Formula, Symmetry, Case, Theory, Result, experiment
Ca3AuN, Pm-3m, -, r²SCAN+rVV10, formation energy -0.85 eV per atom, -
RbCuF4, P4/mmm, -, DFT-r2SCAN, largest atomic moment 1.06 μB; magnetisation 0.00 T; lead of parallel spins over the best other order -286 meV per magnetic atom, -
K2MnO2, Ibam, -, DFT-r2SCAN, formation energy -1.58 eV per atom, -
Ho3RhAu2Cd3, P-62m, -, DFT-r2SCAN, density 11.33 g/cm³; energy above competing phases 18 meV/atom; states at Fermi level 0.84 per eV per atom, -
CN2S2Cl2, Cmcm, -, r²SCAN+D4, magnetic moment 0.00 μB per atom, -
Sr2Bi2Te5, P-3m1, -, r²SCAN+rVV10, formation energy -1.02 eV per atom, -
Cs2CuFeBr6, I4/mmm, -, r²SCAN+rVV10, formation energy -1.21 eV per atom, -
BeB2N2, R-3m, -, DFT-r2SCAN, formation energy -0.62 eV per atom, -
BaCa2Br6, P-31m, -, DFT-HSE06, calculated least direct gap 5.96 eV, -
Zr5RuSb3, P63/mcm, -, DFT-PBE, magnetic moment 0.00 μB per atom, -
RuO(SO4), C2/c, -, DFT-r2SCAN, volume 12.0 Å³ per atom, -
TlMg4AsSe4, R3m, -, r²SCAN+rVV10, magnetic moment 0.00 μB per atom, -
K2P3, Fmmm, -, DD-RSH-CAM, calculated band gap 1.86 eV, -
barium carbonate, R3m, NSP calculation, DFT-r2SCAN, volume 15.0 Å³ per atom, BaCO3 (Pnma): volume = 15.19 Å³/atom (diffraction)
I, Pm-3m, -, DFT-PBE, formation energy 0.32 eV per atom, -
CeBC8, C2/m, -, DFT-PBE, volume 11.3 Å³ per atom, -